Relaxed structures from a DFT study of Be on Si's site in SiO2 (P3221)

They can include metastable forms and reference structures, such as a clean host or a free molecule. Learned potentials proposed many of the starting structures, and made any amorphous part.

A periodic cell (BeO48Si23, charge +2, atomic moments summing to 1.7 μB), relaxed in r2SCAN with forces of up to 0.36 eV/Å left:
72
Lattice="-4.9196 -8.521 0 -9.8392 0 0 0 0 -10.8317" pbc="T T T"
Si -8.464 -6.258 -10.762
O -9.519 -2.097 -10.389
O -12.045 -5.933 -10.224
O -4.651 -1.778 -10.157
O -7.031 -2.906 -10.129
O -7.088 -5.898 -10.035
Si -8.561 -3.307 -9.963
O -9.6 -6.725 -9.772
O -4.659 -6.741 -9.7
O -2.181 -2.484 -9.646
Si -11.056 -6.505 -9.081
Si -3.644 -2.281 -8.995
Si -6.046 -6.511 -8.932
O -11.539 -7.892 -8.49
O -8.908 -3.889 -8.536
O -6.666 -7.9 -8.399
O -4.132 -3.679 -8.367
O -10.934 -5.395 -7.904
O -3.606 -1.162 -7.833
O -5.856 -5.503 -7.683
O -9.105 -0.324 -7.518
Si -9.93 -4.287 -7.315
Be -11.555 -8.52 -7.219
Si -2.665 -0.005 -7.222
Si -5.011 -4.241 -7.135
O -10.76 -3.016 -6.765
O -13.981 -7.927 -6.709
O -8.543 -7.385 -6.604
O -6.004 -3.121 -6.553
O -9.058 -4.863 -6.086
O -6.632 -0.637 -5.954
O -1.73 -0.617 -6.05
O -3.994 -4.638 -5.909
Si -10.957 -2.01 -5.516
Si -8.569 -6.257 -5.45
Si -6.135 -2.021 -5.369
O -7.099 -6.061 -4.809
O -9.576 -1.779 -4.736
O -4.683 -1.794 -4.674
Si -3.641 -5.214 -4.481
O -2.171 -2.623 -4.425
O -9.572 -6.745 -4.278
O -11.95 -5.616 -4.319
O -7.122 -2.608 -4.232
O -4.596 -6.422 -4.046
Si -3.542 -2.259 -3.689
Si -6.155 -6.454 -3.579
Si -8.558 -2.278 -3.595
Si -10.908 -6.515 -3.437
O -4.021 -3.926 -3.271
O -11.546 -7.91 -2.98
O -6.536 -7.89 -2.973
O -9.09 -3.647 -2.885
O -6.22 -5.288 -2.433
O -8.476 -1.169 -2.428
O -3.396 -1.239 -2.448
O -10.583 -5.658 -2.084
Si -5.074 -4.295 -1.912
Si -7.453 -8.519 -1.806
Si -7.557 -0.005 -1.805
Si -9.992 -4.227 -1.709
O -5.654 -2.864 -1.524
O -13.412 -7.379 -1.176
O -8.32 -7.276 -1.173
O -11.128 -3.219 -1.196
O -4.175 -4.893 -0.742
O -6.615 -0.61 -0.632
O -1.63 -0.628 -0.627
O -8.943 -4.59 -0.347
Si -5.983 -2.007 -0.172
Si -3.646 -6.258 -0.02
Si -1.236 -2.067 -0.036

A periodic cell (BeO108Si53, charge +2, atomic moments summing to 1.7 μB), relaxed in r2SCAN with forces of up to 0.20 eV/Å left:
162
Lattice="7.3794 -4.2605 -10.8317 0 8.521 -10.8317 7.3794 4.2605 10.8317" pbc="T T T"
O 8.199 3.866 -18.35
O 8.213 4.845 -17.613
O 5.672 3.593 -16.907
Si 6.258 2.197 -16.344
O 7.689 2.445 -15.653
O 7.714 6.412 -14.91
Si 8.68 1.983 -14.461
Si 6.179 6.313 -14.385
Si 11.149 6.375 -14.306
O 8.144 0.611 -13.806
O 5.902 4.83 -13.844
O 10.508 4.984 -13.833
O 8.702 3.132 -13.318
O 6.133 7.451 -13.209
O 11.339 7.334 -13.019
Si 4.879 4.213 -12.739
Si 9.629 4.273 -12.672
Si 7.21 0 -12.64
O 3.962 5.448 -12.257
O 6.262 1.143 -12
O 8.683 5.387 -11.986
O 8.213 7.917 -11.589
O 8.145 -0.612 -11.474
O 5.691 3.645 -11.471
O 10.616 3.664 -11.543
O 3.132 7.801 -11.449
O 13.28 7.953 -11.434
Si 3.77 6.41 -10.972
Si 8.663 6.53 -10.854
Si 8.679 -1.984 -10.817
Si 6.222 2.259 -10.834
O 7.686 2.498 -10.213
O 5.128 6.704 -10.177
O 10.109 6.776 -10.206
O 2.769 5.561 -9.995
O 10.144 1.767 -9.721
O 12.569 6.038 -9.715
O 7.629 6.115 -9.698
O 7.686 -2.443 -9.625
O 5.225 1.789 -9.647
Si 8.694 1.996 -9.06
Si 3.797 2.023 -8.955
Si 6.176 6.268 -9.026
Si 11.116 6.271 -9.049
Si 6.255 -2.195 -8.935
O 3.359 9.069 -8.53
O 8.172 0.619 -8.393
O 5.721 4.877 -8.358
O 10.62 4.875 -8.423
O 8.13 9.159 -8.382
O 13.051 9.19 -8.37
O 8.755 3.103 -7.885
O 6.226 7.406 -7.876
O 11.192 7.391 -7.894
O 3.837 3.157 -7.808
O 6.419 -1.177 -7.677
Si 9.689 4.253 -7.259
Si 7.255 0.102 -7.177
Si 4.772 4.317 -7.173
Be 3.393 8.518 -7.223
Si 7.196 8.522 -7.223
Si 12.127 8.521 -7.223
O 13.806 5.444 -6.773
O 11.218 1.106 -6.64
O 6.253 1.24 -6.622
O 8.751 5.395 -6.62
O 6.228 9.638 -6.569
O 11.189 9.648 -6.553
O 3.903 5.501 -6.526
O 0.788 3.64 -6.054
O 10.63 3.627 -6.098
O 8.132 7.883 -6.066
O 3.245 -0.615 -6.03
O 5.68 3.705 -5.983
O 8.23 -0.248 -5.911
O 3.36 7.975 -5.912
Si 11.176 2.24 -5.493
Si 8.706 6.506 -5.45
Si 3.738 -2.011 -5.4
Si 1.312 2.265 -5.386
Si 6.165 2.297 -5.4
Si 3.826 6.578 -5.305
O 12.602 2.473 -4.797
O 10.178 6.738 -4.834
O 5.193 -1.782 -4.738
O 2.762 2.498 -4.727
O 7.626 2.523 -4.724
O 5.279 6.794 -4.605
O 10.148 -1.294 -4.451
Si 8.623 -0.873 -4.513
O 12.614 5.851 -4.409
O 10.132 1.737 -4.334
O 7.756 5.975 -4.252
O 5.128 10.343 -4.27
O 5.204 1.71 -4.246
O 2.791 6.016 -4.199
O 10.111 10.272 -4.24
Si 8.716 2.049 -3.673
Si 11.199 6.183 -3.712
Si 3.756 1.973 -3.567
Si 13.6 2.003 -3.611
Si 6.326 6.183 -3.552
Si 8.664 10.513 -3.593
O 8.22 0.397 -3.252
O 13.07 0.615 -2.975
O 5.774 4.789 -2.986
O 10.614 4.837 -3.016
O 3.232 0.597 -2.909
O 8.216 9.123 -2.863
O 11.356 7.317 -2.567
O 8.682 11.652 -2.457
O 8.812 3.025 -2.401
O 3.878 3.08 -2.398
O 13.639 3.118 -2.445
O 6.533 7.185 -2.263
Si 2.249 -0.012 -1.777
Si 7.21 -0.011 -1.844
Si 4.799 4.26 -1.808
Si 9.72 4.262 -1.808
Si 7.213 8.534 -1.773
Si 12.258 0.049 -1.707
O 6.532 1.338 -1.351
O 3.877 5.439 -1.219
O 8.812 5.5 -1.215
O 6.138 9.595 -1.242
O 1.323 1.129 -1.129
O 11.354 1.205 -1.05
O 5.771 3.732 -0.628
O 10.61 3.685 -0.597
O 8.222 8.128 -0.363
Si 6.325 2.338 -0.062
Si 3.758 6.548 -0.051
Si 6.18 10.731 -0.062
Si 11.196 2.339 0.096
Si 8.718 6.476 0.057
O 7.712 10.633 0.47
O 2.788 2.504 0.586
O 7.756 2.546 0.636
O 5.207 6.81 0.625
O 10.135 6.786 0.715
O 12.612 2.671 0.792
Si 8.624 9.397 0.899
O 5.278 1.726 0.99
O 7.63 6.002 1.11
O 10.177 1.781 1.22
Si 3.826 1.944 1.692
Si 8.705 2.016 1.835
Si 6.167 6.227 1.783
O 8.235 8.768 2.297
O 5.683 4.819 2.366
O 10.629 4.897 2.48
O 3.904 3.025 2.909
O 8.75 3.127 3.004
O 6.251 7.286 3.003
Si 4.774 4.207 3.556
Si 9.69 4.269 3.641
Si 7.255 8.422 3.56
O 8.757 5.416 4.272
O 5.723 3.646 4.74
Si 6.178 2.256 5.411
O 7.63 2.41 6.083
O 7.685 6.024 6.599

A periodic cell (BeO48Si23, charge +2, net moment 2 μB), relaxed in HSE06 with forces of up to 0.32 eV/Å left:
72
Lattice="-4.9196 -8.521 0 -9.8392 0 0 0 0 -10.8317" pbc="T T T"
Si -8.469 -6.256 -10.762
O -9.531 -2.109 -10.394
O -12.057 -5.937 -10.216
O -7.044 -2.901 -10.148
O -4.67 -1.777 -10.143
O -7.103 -5.895 -10.022
Si -8.566 -3.31 -9.967
O -9.61 -6.72 -9.782
O -4.672 -6.739 -9.706
O -2.195 -2.484 -9.662
Si -11.058 -6.5 -9.081
Si -3.648 -2.272 -8.996
Si -6.051 -6.5 -8.928
O -11.533 -7.885 -8.49
O -8.9 -3.883 -8.533
O -6.657 -7.888 -8.387
O -4.127 -3.663 -8.35
O -10.932 -5.388 -7.911
O -3.601 -1.144 -7.849
O -5.843 -5.495 -7.684
O -9.086 -0.319 -7.513
Si -9.922 -4.29 -7.323
Be -6.614 -0.003 -7.224
Si -2.655 -0.004 -7.222
Si -5.005 -4.237 -7.128
O -10.749 -3.025 -6.765
O -13.97 -7.951 -6.713
O -8.533 -7.398 -6.588
O -6.007 -3.13 -6.545
O -9.051 -4.875 -6.101
O -1.726 -0.631 -6.059
O -6.621 -0.644 -5.959
O -3.986 -4.645 -5.914
Si -10.963 -2.021 -5.521
Si -8.572 -6.262 -5.448
Si -6.138 -2.027 -5.369
O -7.115 -6.055 -4.79
O -9.59 -1.785 -4.734
O -4.692 -1.799 -4.664
Si -3.645 -5.209 -4.478
O -2.184 -2.627 -4.434
O -9.59 -6.747 -4.293
O -11.962 -5.617 -4.3
O -7.135 -2.599 -4.237
O -4.608 -6.408 -4.044
Si -3.546 -2.264 -3.688
Si -6.162 -6.441 -3.568
Si -8.565 -2.268 -3.597
Si -10.913 -6.512 -3.437
O -4.022 -3.929 -3.268
O -11.542 -7.904 -2.973
O -6.535 -7.878 -2.962
O -9.082 -3.632 -2.871
O -3.385 -1.234 -2.461
O -6.215 -5.276 -2.424
O -8.475 -1.155 -2.439
O -10.566 -5.657 -2.092
Si -5.063 -4.292 -1.909
Si -7.451 -8.52 -1.806
Si -7.552 -0.005 -1.806
Si -9.983 -4.23 -1.709
O -5.635 -2.863 -1.516
O -13.408 -7.389 -1.168
O -8.312 -7.285 -1.16
O -11.126 -3.231 -1.202
O -4.165 -4.907 -0.754
O -6.612 -0.615 -0.641
O -1.627 -0.639 -0.639
O -8.946 -4.59 -0.347
Si -5.989 -2.009 -0.174
Si -3.651 -6.266 -0.018
Si -1.242 -2.078 -0.045

A periodic cell (BeO48Si23, charge +2, net moment 2 μB), relaxed in DD-RSH-CAM with forces of up to 0.19 eV/Å left:
72
Lattice="-4.9196 -8.521 0 -9.8392 0 0 0 0 -10.8317" pbc="T T T"
Si -8.485 -6.269 -10.754
O -9.586 -2.177 -10.403
O -12.115 -5.958 -10.179
O -7.099 -2.912 -10.224
O -4.749 -1.812 -10.075
O -7.17 -5.904 -9.959
Si -8.59 -3.335 -9.993
O -9.67 -6.699 -9.841
O -4.742 -6.697 -9.772
O -2.263 -2.479 -9.732
Si -11.073 -6.474 -9.09
Si -3.66 -2.248 -8.995
Si -6.057 -6.462 -8.924
O -8.891 -3.869 -8.55
O -11.503 -7.827 -8.443
O -6.62 -7.823 -8.331
O -4.094 -3.591 -8.268
O -10.903 -5.344 -7.972
O -3.542 -1.086 -7.917
O -5.776 -5.449 -7.725
O -9.06 -0.257 -7.522
Si -9.886 -4.302 -7.349
Be -6.567 -0.004 -7.226
Si -2.605 -0.004 -7.223
Si -4.967 -4.227 -7.102
O -13.949 -7.993 -6.664
O -10.685 -3.074 -6.723
O -8.469 -7.454 -6.522
O -5.978 -3.177 -6.481
O -9.018 -4.947 -6.184
O -1.688 -0.698 -6.119
O -6.588 -0.702 -6.009
O -3.975 -4.658 -5.898
Si -10.971 -2.062 -5.526
Si -8.582 -6.285 -5.45
Si -6.151 -2.052 -5.361
O -7.181 -6.055 -4.721
O -9.66 -1.827 -4.67
O -4.752 -1.821 -4.606
Si -3.668 -5.187 -4.454
O -2.251 -2.618 -4.497
O -9.667 -6.712 -4.362
O -7.193 -2.574 -4.274
O -12.016 -5.608 -4.225
O -4.664 -6.342 -4.037
Si -3.563 -2.251 -3.698
Si -8.581 -2.246 -3.586
Si -6.189 -6.397 -3.541
Si -10.924 -6.485 -3.437
O -4.024 -3.909 -3.27
O -11.526 -7.851 -2.927
O -6.534 -7.813 -2.914
O -9.053 -3.569 -2.796
O -3.342 -1.205 -2.514
O -8.439 -1.104 -2.492
O -6.21 -5.225 -2.429
O -10.49 -5.64 -2.137
Si -5.036 -4.29 -1.918
Si -7.524 -0.005 -1.807
Si -2.512 0.001 -1.807
Si -9.957 -4.233 -1.7
O -5.559 -2.883 -1.472
O -11.123 -3.285 -1.196
O -13.367 -7.436 -1.116
O -8.268 -7.314 -1.107
O -4.136 -4.969 -0.829
O -6.597 -0.671 -0.69
O -1.623 -0.705 -0.692
O -8.947 -4.611 -0.347
Si -6.001 -2.038 -0.175
Si -1.27 -2.123 -0.073
Si -3.665 -6.287 -0.031
